Simulation summary

With GGA-PBEsol, we obtain for InNbCu4 (F-43m) an electronic density of states near the Fermi level (within about 0.2 eV) of 0.726 states/eV per atom, a spin polarisation in the vicinity of the Fermi level of 48.97 %, a G_VRH of 48.17 GPa, a polycrystalline Young's modulus (Hill) of 131.0 GPa, a c11 of 197.2 GPa and a c12 of 134.7 GPa.
Calculations on Y3Au2Ga (P4/mmm) with GGA-PBEsol yield an electronic density of states near the Fermi level (within about 0.2 eV) of 0.584 states/eV per atom, a G_VRH of 35.56 GPa, a polycrystalline Young's modulus (Hill) of 93.83 GPa, a c11 of 122.8 GPa, a c12 of 65.81 GPa and a c13 of 69.34 GPa.
Calculations on YCu4Si2 (I4/mmm) with WC yield an electronic density of states near the Fermi level (within about 0.2 eV) of 0.295 states/eV per atom.
Calculations on MgMoRuIr (F-43m) with r²SCAN yield an electronic density of states near the Fermi level (within about 0.2 eV) of 1.260 states/eV per atom and a Fermi velocity averaged over the Fermi surface of 2.108 10⁵ m/s.
With LDA, we obtain for Ca3Ag (P-6m2) (in the Ca3Mg lattice) an electronic density of states near the Fermi level (within about 0.2 eV) of 0.841 states/eV per atom and a Fermi velocity averaged over the Fermi surface of 3.757 10⁵ m/s.
With WC, we obtain for NbRuNiAl (P4mm) an electronic density of states near the Fermi level (within about 0.2 eV) of 0.878 states/eV per atom and a Fermi velocity averaged over the Fermi surface of 3.251 10⁵ m/s.
In experiments on unstrained TaCo2Al (Fm-3m), the ordered moment is 0.75 μB (for Co). With mBEEF, we obtain for Heusler TaCo2Al (uniaxially strained by -1.5% along [110]) an electronic density of states near the Fermi level (within about 0.2 eV) of 0.205 states/eV per atom, a Fermi velocity averaged over the Fermi surface of 4.921 10⁵ m/s, a spin polarisation in the vicinity of the Fermi level of 100 %, a maximum site-projected spin moment of 1.144 μB, a strain-induced change in total energy of 2.756 meV/atom and a uniaxial stress σ (positive in tension) of -4.828 GPa.
With GGA-PBEsol, we obtain for CaAgYZn (P4mm) (remark: doubtful) an electronic density of states near the Fermi level (within about 0.2 eV) of 0.600 states/eV per atom.
With HISS, we obtain for NbW2S4Te2 (Cm) an electronic density of states near the Fermi level (within about 0.2 eV) of 0.246 states/eV per atom.
Calculations on AuCu3Zn4 (P4/mmm) (+4.5% shear strain between [100] and [001]) with HSE yield an electronic density of states near the Fermi level (within about 0.2 eV) of 0.208 states/eV per atom.
Calculations on Ca2FeCo3Si2P2 (C2) (+2.4% biaxial strain parallel to (001), zero out-of-plane strain) with optB88-vdW yield an electronic density of states near the Fermi level (within about 0.2 eV) of 0.530 states/eV per atom, a strain-induced change in total energy of 12.58 meV/atom and a mean biaxial stress (tension positive) of 5.134 GPa.
Measurements on unstrained MnAu2 (I4/mmm) find an ordered moment of 3.6 μB (powder, for Mn, 0 K, neutron diffraction). With HSE, we obtain for MnAu2 (I4/mmm) (in the TiAu2 lattice) an electronic density of states near the Fermi level (within about 0.2 eV) of 0.304 states/eV per atom, a spin polarisation in the vicinity of the Fermi level of -22.90 % and a maximum site-projected spin moment of 4.412 μB.
With HSEsol, we obtain for TaNbVN3 (Amm2) an electronic density of states near the Fermi level (within about 0.2 eV) of 0.046 states/eV per atom.
Calculations on ordered ZrAgGa0.5Al0.5 (P-6m2) with GGA-PBEsol yield an electronic density of states near the Fermi level (within about 0.2 eV) of 0.773 states/eV per atom, a G_VRH of 56.87 GPa, a polycrystalline Young's modulus (Hill) of 147.1 GPa, a c11 of 225.6 GPa, a c12 of 81.69 GPa and a c13 of 86.94 GPa.
With HSE, we obtain for RuCu4 (R-3m) an electronic density of states near the Fermi level (within about 0.2 eV) of 0.481 states/eV per atom.
Calculations on NbRu3 (I4/mmm) (in the NbAl3 lattice) with HSE yield an electronic density of states near the Fermi level (within about 0.2 eV) of 1.039 states/eV per atom and a Fermi velocity averaged over the Fermi surface of 4.423 10⁵ m/s.
With LDA, we obtain for MgPtCu2 (P4/mmm) an electronic density of states near the Fermi level (within about 0.2 eV) of 0.201 states/eV per atom and a Fermi velocity averaged over the Fermi surface of 8.704 10⁵ m/s.
With GGA-PBEsol, we obtain for ScNi5 (F-43m) (-0.8% biaxial strain in the (111) plane) an electronic density of states near the Fermi level (within about 0.2 eV) of 1.404 states/eV per atom, a strain-induced change in total energy of 1.628 meV/atom and a mean biaxial stress (tension positive) of -2.870 GPa.
With vdW-DF2, we obtain for CaNi2AgZn2 (P-3m1) an electronic density of states near the Fermi level (within about 0.2 eV) of 0.484 states/eV per atom.
With WC, we obtain for LiYTe2 (P4/mmm) an electronic density of states near the Fermi level (within about 0.2 eV) of 0.188 states/eV per atom and a Fermi velocity averaged over the Fermi surface of 2.642 10⁵ m/s.
With MS-PBEl, we obtain for Sr2NiSi3 (Pmm2) an electronic density of states near the Fermi level (within about 0.2 eV) of 0.355 states/eV per atom.
With r²SCAN, we obtain for Cu2Al3 (P-3m1) (uniaxially strained by +2% along [11-20]) an electronic density of states near the Fermi level (within about 0.2 eV) of 0.220 states/eV per atom, a strain-induced change in total energy of 3.034 meV/atom and a uniaxial stress σ (positive in tension) of 3.127 GPa.
Calculations on Lu2N (R-3m) with LDA (VWN) yield an electronic density of states near the Fermi level (within about 0.2 eV) of 0.622 states/eV per atom and a Fermi velocity averaged over the Fermi surface of 3.707 10⁵ m/s.
Calculations on WCoIr (Imm2) with HSE (remark: doubtful: it relaxed to a cell whose proportions differ from the given one's by over 8%) yield an electronic density of states near the Fermi level (within about 0.2 eV) of 0.476 states/eV per atom, a spin polarisation in the vicinity of the Fermi level of -10.23 % and a maximum site-projected spin moment of 1.952 μB.
With LDA, we obtain for Y2ZnSi2 (Immm) an electronic density of states near the Fermi level (within about 0.2 eV) of 0.715 states/eV per atom.
Calculations on NbAl5 (Cm) with HSE12 yield an electronic density of states near the Fermi level (within about 0.2 eV) of 0.275 states/eV per atom.
With rVV10, we obtain for Ta5Mo (Cmmm) an electronic density of states near the Fermi level (within about 0.2 eV) of 1.113 states/eV per atom.
With WC, we obtain for LaSc2Ga2 (I4/mmm) an electronic density of states near the Fermi level (within about 0.2 eV) of 0.902 states/eV per atom.
With r²SCAN, we obtain for LaAgAs (P6_3/mmc) an electronic density of states near the Fermi level (within about 0.2 eV) of 0.880 states/eV per atom.
Calculations on Hf2ZrS3Te3 (P3m1) with LDA yield an electronic density of states near the Fermi level (within about 0.2 eV) of 0.301 states/eV per atom.
Calculations on Zr4CuZn (P4/mmm) with GGA-PBEsol yield an electronic density of states near the Fermi level (within about 0.2 eV) of 0.907 states/eV per atom, a G_VRH of 38.94 GPa, a polycrystalline Young's modulus (Hill) of 104.8 GPa, a c11 of 164.0 GPa, a c12 of 72.27 GPa and a c13 of 103.2 GPa.
Calculations on Ba2CaTaSe6 (C2/m) with r2SCAN+D3(BJ)-ATM yield an electronic density of states near the Fermi level (within about 0.2 eV) of 0.427 states/eV per atom.